First-principles data

Within HSE06, FrLiMgTe$_{2}$ (space group I$\bar{4}$m2, No. 119) is found to have a volume per atom of 34.8 Å3/atom.

layered perovskite SRO214 (space group I4/mmm, No. 139) was studied in r2SCAN, where its volume per atom equals 13.6 Å3/atom. When it is measured, the volume is 13.75 Å³/atom (diffraction).

Within Stillinger-Weber (force field), Zn4SSeTe2 (space group P-4m2, #115) is found to have a volume per atom of 24.9 Å3/atom.

Within PBEsol, KNaTaNbO$_{6}$ (space group Pmmm, No. 47) is found to have a volume per atom of 12.4 Å3/atom.

Ti4Mn16AlGa3 (space group P-43m) was studied in PBEsol, where its volume per atom equals 11.9 Å3/atom.

Sc$_{4}$AgZn (space group P4/mmm, No. 123) was studied in PBEsol, where its volume per atom equals 20.6 Å3/atom.

SbH$_{4}$Br (space group P4/nmm, No. 129) was studied in vdW-DF3-opt2, where its volume per atom equals 14.7 Å3/atom.

Ti3Sb (space group I4/mcm) was studied in PBEsol, where its volume per atom equals 17.6 Å3/atom. As measured, Ti3Sb (Pm-3n) has a volume of 17.76 Å³/atom (diffraction).

AgBiSb$_{2}$Te$_{4}$ (space group I4/mmm, No. 139) was studied in PBEsol, where its volume per atom equals 29.3 Å3/atom.

α-niobium hemicarbide (space group Pnma, No. 62) was studied in PET-OMat-S (machine-learned potential), where its volume per atom equals 14.3 Å3/atom.

Hg$_{3}$ZrSe$_{2}$Br$_{6}$ (space group P2$_{1}$/c, No. 14) was studied in HSE06, where its volume per atom equals 32.2 Å3/atom. When it is measured, the volume is 29.88 Å³/atom (diffraction).

Within SG4, titanium disilicide (space group P2$_{1}$/m, No. 11) is found to have a volume per atom of 13.9 Å3/atom. In experiments on TiSi2 (Fddd), the volume is 14.14 Å³/atom (diffraction).